Calculated properties

| formula | symmetry | case | functional | remark | result | lab value |
|---|---|---|---|---|---|---|
| HfZr₂TiO₈ | I4̄2m | ε = +3% along [100], all other strain components zero | mBJ | - | m_e* 3.62 m_e | - |
| zinc orthostannate | Pbam | - | PBE | - | m_e* 0.16 m_e | Zn2SnO4 (Fd-3m): electron mass 0.23 m_e |
| molybdenum disulphide | - | ultrathin sheet, under an in-plane biaxial strain of +1.5% | PBE | - | hole effective mass (harmonic mean over directions) 2.223 m_e; strain energy 6.405 meV per atom; average in-plane stress (tensile positive) 2.341 N/m | - |
| Ti₂ZrTaSi₄ | Pm | - | PET-OMat-S (machine-learned potential) | - | Voigt–Reuss–Hill shear modulus 96.90 GPa; Young's modulus (Voigt–Reuss–Hill average) 240.6 GPa | - |
| Y₂Al₅BN₈ | P3m1 | 3 GPa | PBE | - | calculated lowest direct band-gap energy E_dir 2.336 eV | - |
| cubic SrTiO3 | Pm-3m | -1% uniaxial strain along [001] | PBEsol | - | lowest zone-center optical phonon frequency (negative if imaginary) -89.77 cm⁻¹; average high-frequency dielectric constant 6.347 | unstrained SrTiO3 (Pm-3m): electronic permittivity 6.1 (from refractive index squared) |
| Sn3SiO8 | R-3 | on the lattice of Sn3GeO8 | HSE06@PBE | - | calculated bandgap energy 1.91 eV | - |
| CdHgSTe | P3m1 | - | PET-OMat-S+D3(BJ) (machine-learned potential) | - | E_f -0.26 eV per atom | - |
| WMo3S3Te5 | Pm | +1.6% biaxial strain in the (001) plane | PBEsol | - | m_e* 0.60 m_e | - |
| KBiHf₂O₆ | P4/mmm | - | mBJ | doubtful | hole effective mass (harmonic mean over directions) 1.984 m_e | - |
| FeCoPt | I4mm | on the lattice of FeCoNi | WC | - | DOS within ~0.2 eV of E_F 1.533 states/eV per atom; ⟨v_F⟩ 2.875 10⁵ m/s; spin polarization P close to the Fermi level 33.12 %; largest atomic spin magnetic moment 1.565 μB | - |
| LaGaTe₃ | P3m1 | - | PBE+D3(BJ) | - | E_f -0.80 eV per atom | - |
| quicklime | - | - | PBE | - | atomic volume 14.2 A^3/atom | volume 13.91 Å³/atom (diffraction) |
| MoAsF | R3m | +0.75% uniaxial strain parallel to [11̄00] | GW (G0W0@PBE) | - | calculated bandgap energy 1.52 eV | - |
| Fe₃Sn | Fm3̄m | - | PBEsol | - | mass per unit volume 9.192 g/cm^3; avg. NN distance r_NN 2.561 Å; unit-cell edge length a 5.914 Å; average of the 8 shortest interatomic distances from the Sn site 2.561 Å | - |
| LaYTi2O6 | P4/mmm | - | LDA | doubtful: it includes the strain energy of another functional's geometry | E_f -3.46 eV per atom | - |